Calculated properties

LDA run on Sn2ZnSb2 (space group #156) finished: calculated electronic band gap = 0.0 eV
r²SCAN run on In2NP (space group R3m), at 8 GPa finished: calculated electronic band gap = 0.0 eV
HSE06 run on TaW6Ti (space group #123) finished: calculated electronic band gap = 0.0 eV
HSE06 run on Al4SiC4 (space group P63mc), +2% uniaxial strain along [0001] finished: calculated electronic band gap = 1.9 eV [lab value: unstrained Al4SiC4 (hexagonal wurtzite-type Al4SiC4, P63mc): band gap 2.5 eV (phase modulated spectroscopic ellipsometry)]
evGW0@r2SCAN run on CSe2 (carbon diselenide) (space group #205) finished: calculated electronic band gap = 4.7 eV
TPSS run on BaSr3Au4Sn4 (space group #12) finished: calculated electronic band gap = 0.0 eV
B1WC run on C14H18Br2At2N2 (space group #2), +1.5% uniaxial strain along [100] finished: calculated electronic band gap = 3.4 eV
rev-vdW-DF2 run on Ti2MoS4Se2 (space group #156) finished: calculated electronic band gap = 0.0 eV
LDA run on Ga6AlN2As5 (space group #8) (remark: doubtful: the gap is so narrow that the bands may be crossed or inverted) finished: calculated electronic band gap = 0.1 eV
HSE06 run on UBiTe (space group #129) finished: calculated electronic band gap = 0.0 eV
r2SCAN+SOC run on TaTi3SiC2 (space group #63) finished: calculated electronic band gap = 0.0 eV
r2SCAN+rVV10 run on PdTe (space group Fm-3m), +1% biaxial strain in the (001) plane finished: calculated electronic band gap = 0.0 eV [lab value: unstrained PdTe (P63/mmc): band gap 0 eV (a metal, no gap)]
HSE06+SOC run on Ba2CaSb2 (space group #164), on the lattice of Ba2SrSb2 finished: calculated electronic band gap = 0.7 eV
PBEsol+SOC run on HfFeAs (space group P-62m), on the lattice of NbFeAs finished: calculated electronic band gap = 0.0 eV
LDA run on TiPt3Li2 (space group #65), on the lattice of TiPt3Au2 finished: calculated electronic band gap = 0.0 eV
HSE12 run on V2FePt9 (space group #123) (remark: doubtful: the cell isn't fully relaxed) finished: calculated electronic band gap = 0.0 eV
r²SCAN run on Hf3Ta2SbN6 (space group #156), on the lattice of Hf3Ta2WN6 finished: calculated electronic band gap = 0.0 eV
r²SCAN run on Ga5NAs2Sb2 (space group #160) finished: calculated electronic band gap = 0.0 eV
r²SCAN run on Sr2Ti2Sb2OF2 (space group #139), +1.5% biaxial strain in the (001) plane finished: calculated electronic band gap = 0.0 eV
r2SCAN+rVV10+SOC run on UCoGa5 (space group P4/mmm), +1% biaxial strain in the (001) plane finished: calculated electronic band gap = 0.0 eV [lab value: unstrained UCoGa5 (P4/mmm): band gap 0 eV (a metal, no gap)]
SOGGA run on CoNiPt2 (space group P-6m2), on the lattice of CoNiCu2 finished: calculated electronic band gap = 0.0 eV
HSE06 run on Rb2K2CdBi2 (space group #166), +2% biaxial strain in the (10-10) plane, other dimensions held finished: calculated electronic band gap = 0.7 eV
HSE06 run on NbV8Mo (space group #12) finished: calculated electronic band gap = 0.0 eV
evGW0@r2SCAN run on BaCaAg2As2 (space group #164), -0.75% uniaxial strain along [11-20] finished: calculated electronic band gap = 0.3 eV
HSE06+D3(BJ) run on NbPt3S3Se5 (space group P3m1), +2.25% uniaxial strain along [0001] finished: calculated electronic band gap = 0.0 eV
PBEsol+DMFT run on Co2NiSi2 (space group #160) finished: calculated electronic band gap = 0.0 eV
HSE06 run on YLuAl2O6 (space group #164), on the lattice of YLuSc2O6 finished: calculated electronic band gap = 4.3 eV
HSE06 run on TiFe2Al (space group #123), -0.75% biaxial strain in the (100) plane finished: calculated electronic band gap = 0.0 eV
HSE06 run on CaInAsSe (space group R3m) finished: calculated electronic band gap = 1.0 eV
HSE06 run on CdCu3S3Se (space group #25) finished: calculated electronic band gap = 0.0 eV
PBEsol run on EuGaPb (space group P63/mmc) finished: calculated electronic band gap = 0.0 eV
PBE0 run on CoGa2SSe3 (space group P1) (remark: not the ground state) finished: calculated electronic band gap = 3.2 eV